AlB4N3P2 (space group R3m) (-1% biaxial strain in the (0001) plane) was studied in hybrid DFT (HSE06), where its calculated minimum direct energy gap equals 2.220 eV.
RhLi2Ga (space group P4/mmm) was studied in PET-MAD-S 1.6 (machine-learned potential), where its mean atomic volume equals 13.4 Å³/atom. As measured, RhLi2Ga (F-43m) has a volume of 13.72 Å³/atom (diffraction).
Within MACE-MPA-0 (machine-learned potential), Mg6In2N (space group P4/mmm) is found to have a Hill shear modulus of 26.12 GPa, a Young's modulus (Voigt–Reuss–Hill average) of 66.76 GPa, a C11 of 76.19 GPa, a C12 of 41.29 GPa, a C13 of 37.19 GPa and a C33 of 68.42 GPa.
Pt3SiGe (space group Cmcm) was studied in WC (remark: doubtful: it includes the strain energy of another functional's geometry), where its enthalpy of formation equals -0.58 eV/atom.